According to r²SCAN, Co$_{3}$FeZr$_{2}$ in No. 166 has a site-projected magnetic moment of Zr of -0.42 Bohr magnetons, a site-projected magnetic moment of Fe of 2.63 Bohr magnetons and a site-projected magnetic moment of Co of 1.47 Bohr magnetons. At the r2SCAN+rVV10 level, RbBaMnS4 in P21/m shows a site-projected magnetic moment of Mn of 1.85 Bohr magnetons. According to r2SCAN+rVV10, IrAuF$_{6}$ in No. 2 has a site-projected magnetic moment of Au of 0.50 Bohr magnetons and a site-projected magnetic moment of Ir of 0.59 Bohr magnetons. According to r2SCAN+rVV10, Pu$_{2}$TlCs$_{3}$Cl$_{9}$ in No. 12 has a site-projected magnetic moment of Pu of 5.05 Bohr magnetons. According to r2SCAN+rVV10, PuCa$_{2}$SrSe$_{4}$ in No. 10 has a site-projected magnetic moment of Pu of 5.29 Bohr magnetons. According to r2SCAN+rVV10, USc$_{3}$Rb$_{4}$Se$_{8}$ in No. 166 has a site-projected magnetic moment of Sc of 0.06 Bohr magnetons and a site-projected magnetic moment of U of 2.49 Bohr magnetons. According to r²SCAN, AlVMn$_{2}$ in No. 123 has a site-projected magnetic moment of Mn of 3.28 Bohr magnetons, a site-projected magnetic moment of V of -2.10 Bohr magnetons and a site-projected magnetic moment of Al of -0.08 Bohr magnetons. Experiment gives AlVMn2 (Fm-3m) an ordered moment of 1.5 μB (for Mn, give or take 0.3, by neutron diffraction) and an ordered moment of 0.9 μB (for V, by neutron diffraction). According to r2SCAN+rVV10, U$_{3}$GaCs$_{3}$S$_{8}$ in No. 166 has a site-projected magnetic moment of Ga of -0.03 Bohr magnetons and a site-projected magnetic moment of U of 1.94 Bohr magnetons. According to r²SCAN, CoY$_{3}$Si$_{2}$ in No. 62 has a site-projected magnetic moment of Co of -1.06 Bohr magnetons. According to r2SCAN+U, CaNiC$_{2}$O$_{6}$ in No. 148 has a site-projected magnetic moment of Ni of 1.73 Bohr magnetons. At the r²SCAN level, IrEu$_{4}$ in No. 141 shows a site-projected magnetic moment of Eu of 6.82 Bohr magnetons and a site-projected magnetic moment of Ir of -0.28 Bohr magnetons. According to r²SCAN, Ni$_{9}$ZrSc$_{2}$ in No. 194 has a site-projected magnetic moment of Sc of -0.05 Bohr magnetons and a site-projected magnetic moment of Zr of -0.06 Bohr magnetons. At the r²SCAN level, La4ZnAl in C2/m shows a site-projected magnetic moment of Zn of -0.08 Bohr magnetons and a site-projected magnetic moment of Al of -0.04 Bohr magnetons. At the r²SCAN level, LiGaCr4Se8 in F-43m shows a site-projected magnetic moment of Ga of 0.03 Bohr magnetons and a site-projected magnetic moment of Cr of 2.91 Bohr magnetons. At the r²SCAN level, URuGa in P-62m shows a site-projected magnetic moment of U of 1.87 Bohr magnetons. According to r²SCAN, NbCs$_{2}$F$_{6}$ in No. 63 has a site-projected magnetic moment of Nb of 0.45 Bohr magnetons.